Simulation summary

Calculations on oxygen incorporated on the nitrogen sublattice in SrLiN (space group P42/mmc) with a hydrogen-like model (on r2SCAN's band mass) (remark: a hydrogen-like estimate) yield a donor ionization energy of 0.03 eV and a deepest defect energy level (above the VBM or below the CBM, whichever is closer) of 0.03 eV. Calculations on GaNi8Pb7I8O48 (space group P1) with HSE06 hybrid DFT yield a computed VBM–CBM gap of 1.80 eV. With r2SCAN+rVV10, we obtain for RuNbP (space group Pnma) a crystallographic density Dx of 8.90 g/cm3, a decomposition energy (negative if stable) of -156 meV atom⁻¹, a cohesive energy of 6.62 eV/atom and a density of states at the Fermi level of 0.22 per eV per atom. Calculations on BaZr(AsO4)2 (space group C2/m) with HSE06 hybrid DFT yield a computed Eg^dir of 5.74 eV and a computed Eg^SOC of 5.74 eV. Calculations on fluorine at an interstitial site in W2Sr3O9 (space group C2/c) with r2SCAN, against HSE06's band edges yield a donor ionization energy of 2.61 eV, a deepest defect energy level (above the VBM or below the CBM, whichever is closer) of 1.68 eV and an acceptor ionisation energy (EA − EV) of 1.68 eV. Calculations on BaSr4O5 (space group C2/m) with r2SCAN+U yield an elongation of the Wulff shape of 1.01, a flatness of the Wulff construction of 1, a surface area fraction of the dominant form on the equilibrium crystal shape of 67 %, an area-averaged γ of the equilibrium crystal shape (ECS) of 0.55 J/m², an energy of formation of a 5 nm nanocrystal of -2.897 eV/atom and a sphericity (Wulff construction) of 0.806. Calculations on Cs3Ca2F7 (space group I4/mmm) with DD-r2SCANH with spin-orbit coupling yield a computed VBM–CBM gap of 11.39 eV. With r2SCAN meta-GGA, we obtain for a (011) slab of CsBe4B3O9 (space group Pnma) a surface energy of 0.83 J/m². Calculations on Rh3Ni2Hf3B (space group P-62m) with r2SCAN meta-GGA yield a ΔEf of -0.82 eV/atom. Calculations on Sc6La17CaO36 (space group P1) with r2SCAN meta-GGA (remark: the magnetic order is undecided) yield a site magnetic moment (max.) of 0.07 μ_B, a saturation magnetic polarisation Js of 0.01 T and an abs(P(EF)) of 56 %. With HSE06 hybrid DFT, we obtain for AlGaAg2O4 (space group P-3m1) a computed Eg^dir of 3.84 eV, a crystallographic density Dx of 6.78 g/cm3 and a decomposition energy (negative if stable) of 9 meV atom⁻¹. With r2SCAN meta-GGA, we obtain for Sn4Rh2Nd (space group Pnma) (remark: 4f levels left out) a computed VBM–CBM gap of 0.00 eV. Calculations on potassium ytterbium selenide (space group R-3m) with r2SCAN+rVV10 yield a computed VBM–CBM gap of 0.00 eV. With r2SCAN meta-GGA, we obtain for AlFe14Ti (space group Cmmm) a modulus of rigidity of 76 GPa and a Young's modulus of 197 GPa. With the study of a defect (r2SCAN, against HSE06's band edges), we obtain for silver at an interstitial site in AlHg2CuSe4 (space group I-4) a defect formation enthalpy at mid-gap EF under the growth conditions most favourable to the defect of 0.67 eV and a midgap interstitial formation energy E_form relative to the elemental phase of 0.67 eV. Calculations on copper zinc silicon selenide (space group Pmn21) with r2SCAN meta-GGA yield a K0 of 71 GPa. With r2SCAN meta-GGA, we obtain for Cs2SiSe4 (space group C2/m) a modulus of rigidity of 7 GPa and a Young's modulus of 18 GPa. With r2SCAN meta-GGA, we obtain for Co7Fe3 (space group C2/m) a crystallographic density Dx of 8.57 g/cm3, a decomposition energy (negative if stable) of 17 meV atom⁻¹, a cohesive energy of 4.82 eV/atom and a density of states at the Fermi level of 0.71 per eV per atom. With r2SCAN meta-GGA, we obtain for hexagonal antiperovskite BiBa3N a crystallographic density Dx of 6.13 g/cm3, a decomposition energy (negative if stable) of -136 meV atom⁻¹ and a cohesive energy of 3.68 eV/atom. With r2SCAN meta-GGA, we obtain for a (017) slab of Ni4Y3P4 (space group Immm) (remark: on (017), N next to Y, H to Ni and Y) a r2SCAN E_act for NH3_ads dissociation of 0.87 eV, a r²SCAN co-adsorption energy of adjacent NH3 fragments of -1.18 eV and a DFT-r2SCAN transition-state energy for bond cleavage in NH3 of -0.223 eV. Calculations on Co4Fe3 (space group I4/mmm) with r2SCAN meta-GGA yield a minimum anti-site pair energy of 0.43 eV. Calculations on a (10-1) slab of Si6O11(C4H10N2)(OH)2 (space group C2/c) with r2SCAN meta-GGA (remark: perhaps lowered by a distortion) yield a surface energy of 1.78 J/m². With the study of a defect (r2SCAN, against HSE06's band edges), we obtain for copper at an interstitial site in chalcopyrite zinc silicon diarsenide a defect formation enthalpy at mid-gap EF under the growth conditions most favourable to the defect of 1.74 eV and an interstitial incorporation energy of copper from its elemental phase, with the Fermi level at the centre of the band gap of 1.74 eV. Calculations on a (211) slab of CuSr (space group Pm-3m) with r2SCAN+rVV10 yield a surface energy of 0.62 J/m². With r2SCAN+D4, we obtain for B16Se15S (space group Cm) a K0 of 49 GPa. Calculations on HfBeTe (space group Cmcm) with r2SCAN meta-GGA yield a ΔEf of -0.66 eV/atom. With r2SCAN+rVV10, we obtain for GaNd (space group Cmcm) a cell volume per atom of 26.0 Å³ per atom. Measurements on it find a volume of 26.04 Å³/atom (diffraction). With r2SCAN meta-GGA, we obtain for a (110) slab of Au5Sc4Ca (space group P4/mmm) a surface energy of 1.10 J/m². With r2SCAN meta-GGA, we obtain for a (201) slab of RhDySb (space group Pnma) a WF of 3.58 eV. With r2SCAN+D4, we obtain for Nb2TaTe6 (space group C2/m) a crystallographic density Dx of 7.76 g/cm3, a decomposition energy (negative if stable) of 10 meV atom⁻¹ and a density of states at the Fermi level of 0.36 per eV per atom. With r2SCAN+rVV10, we obtain for BaCaGa4O8 (space group Imm2) a ΔEf of -2.52 eV/atom. With r2SCAN meta-GGA, we obtain for Ga2CuSc3 (space group Cmcm) (remark: the magnetic order is undecided) a net magnetization of 0.00 μB/atom.